Simulation summary

Crystal; Symmetry; Theory; Result; observed
C15 V2Zr; Fd-3m, no. 227; vdW-DF-cx; formation energy from the elements 0.04 eV atom⁻¹; -
Mn3O4; I41/amd; PBE+U; atomic volume 11.8 Å³/atom; volume = 11.21 Å³/atom (diffraction)